DFT results

## tetradymite-type Sb₂SeTe₂ (R-3m), +4.5% shear strain between [1-100] and [0001]
PET-OMAD-S+D3(BJ) (machine-learned potential) results
remark: without LO-TO splitting
highest optical phonon frequency at Γ: 176 cm⁻¹
measured: unstrained Sb2SeTe2 (rhombohedral tetradymite-type, R-3m): highest zone-centre phonon = 168 cm⁻¹ (300 K, polarised micro-Raman)

## AuIn₂ (Fm-3m), +1.5% uniaxial strain along [110]
r2SCAN meta-GGA results
near-Fermi-level density of states (DOS, window half-width ≈ 0.2 eV): 0.332 states/eV per atom
average band velocity magnitude at EF: 12.08 10⁵ m/s
strain energy: 0.073 meV atom⁻¹
σ (uniaxial, tension positive): 0.487 GPa

## HfSc₂Ru₃ (P4/mmm)
DFT-LDA results
near-Fermi-level density of states (DOS, window half-width ≈ 0.2 eV): 0.647 states/eV per atom

## NaAgF₆ (R-3)
SevenNet-l3i5 (machine-learned potential) results
shear modulus (VRH average): 4.71 GPa
E_Hill: 12.22 GPa
elastic stiffness constant C11: 15.05 GPa
elastic stiffness constant C12: 2.81 GPa
elastic stiffness constant C13: 9.07 GPa
elastic stiffness constant C33: 28.01 GPa

## TiAg (P-3m1), 4 + 4 superlattice
PET-OMat-S (machine-learned potential) results
V/N: 17.6 Å³ per atom
measured: TiAg (P4/mmm): volume = 17.17 Å³/atom (diffraction)

## HfTaWMo (Pm)
r²SCAN+rVV10 results
V/N: 17.4 Å³ per atom

## L12 NbRu₃
r2SCAN meta-GGA results
lowest optical-branch frequency at the BZ center (negative for an imaginary mode): 135.5 cm⁻¹

## W₄C₂SiGe (P-6m2)
DFT-LDA results
near-Fermi-level density of states (DOS, window half-width ≈ 0.2 eV): 0.482 states/eV per atom